Computed values

Compound	Symmetry	System	Functional	Remark	Result	experiment
monoclinic gold trichloride	P21/c, no. 14	at 4 GPa	r²SCAN+D3(BJ)	-	volume 21.9 Å³/atom	AuCl3 (P21/c) at ambient pressure: volume 26.81 Å³/atom (diffraction)
orthorhombic MgCd3Nb4Bi4	Amm2, no. 38	-	PBEsol	doubtful	density of states within about 0.4 eV of the Fermi level 0.491 states/eV per atom	-
tetragonal BaAg2AlTe4	I-42m, no. 121	-	HISS	-	density of states within about 0.2 eV of the Fermi level 0.330 states/eV per atom	-
orthorhombic Sc2Ir2Al	Immm, no. 71	-	r2SCAN	-	bulk modulus 154 GPa	-
hexagonal U2Ni3Al	P63/mmc, no. 194	+0.8% uniaxial strain along [11-20]	LDA	-	magnetic moment 0.21 μB/atom	-
gamma′-Pt3Al	-	-	MEAM (force field)	-	volume 14.5 Å³/atom	-
tetragonal HgSnBi2	P4/mmm, no. 123	-	r²SCAN+SOC	-	density of states within about 0.4 eV of the Fermi level 0.472 states/eV per atom	-
orthorhombic Mn3Ni5	Cmmm, no. 65	-2% uniaxial strain along [010]	MEAM (force field)	doubtful: it relaxed to a cell whose proportions differ from the given one's by over 8%	volume 11.4 Å³/atom	-
monoclinic YMn3Ga9	C2/m, no. 12	-	r2SCAN	-	magnetic moment 0.66 μB/atom	-
CsPrCdSe3	Cmcm	-1% biaxial strain in the (001) plane	PBEsol	-	magnetic moment 0.33 μB/atom	-
monoclinic BaTi2AlO6	Cm, no. 8	-	PBEsol	-	volume 11.0 Å³/atom	-
triclinic C4H12P10S8	P-1, no. 2	at 2 GPa	r²SCANh	-	theoretical smallest direct gap 1.277 eV	-
trigonal HfMo3W2N6	P3m1, no. 156	-	rSCAN	-	density of states within about 0.4 eV of the Fermi level 0.383 states/eV per atom	-
monoclinic Ca2WTiO6	C2/m, no. 12	-	LDA	-	density of states within about 0.2 eV of the Fermi level 0.339 states/eV per atom	-
trigonal Ti3S4SeTe	P3m1, no. 156	at 8 GPa	HSE06+D3(BJ)	-	density of states within about 0.2 eV of the Fermi level 0.199 states/eV per atom	-
trigonal BaHfN2O8	P-3m1, no. 164	-	AM05	doubtful	hole mass (harmonic mean over directions) 2.301 m_e	-
tetragonal In2WO6	I-42m, no. 121	-	PBEsol	-	lowest optical phonon at the zone centre (negative if imaginary) 71.18 cm⁻¹; mean electronic relative permittivity 4.505; long-wavelength refractive index (mean over directions) 2.122; birefringence (extraordinary less ordinary index) -0.045	-
tetragonal CsKCu2C4	P4/mmm, no. 123	+1% biaxial strain in the (001) plane	optB88-vdW	-	theoretical smallest direct gap 2.061 eV	-
MgPb4Se5	R-3m	-	MACE-MPA-0 (machine-learned potential)	-	bulk modulus 47 GPa	-
tetragonal Pd5Ag2Bi	I4/mmm, no. 139	-	PBEsol+DMFT	-	largest lasting moment of a d shell in the paramagnet 0.019 μB; largest instantaneous moment of a d shell 0.643 μB; mass enhancement of the quasiparticles 1.031	-
CaAg2Si2	I4/mmm	-1.2% biaxial strain in the (100) plane	OFR2	-	density of states within about 0.2 eV of the Fermi level 0.278 states/eV per atom	-
rhombohedral RbPrS2	R-3m, no. 166	-0.75% biaxial strain in the (0001) plane	PBEsol	-	volume 27.9 Å³/atom	unstrained RbPrS2 (R-3m): volume 29.44 Å³/atom (293 K, diffraction)
Ra2Sr2SiGe	P-4m2	-	PET-MAD-S 1.6 (machine-learned potential)	-	formation energy -0.49 eV/atom	-
rhombohedral CsLaS2	R-3m, no. 166	+1.6% biaxial strain in the (11-20) plane, other dimensions held	r2SCAN	-	mean distance to the nearest neighbour 3.105 Å; shortest distance from La to its first shell of neighbours 2.938 Å; longest distance from La to its first shell of neighbours 2.957 Å	-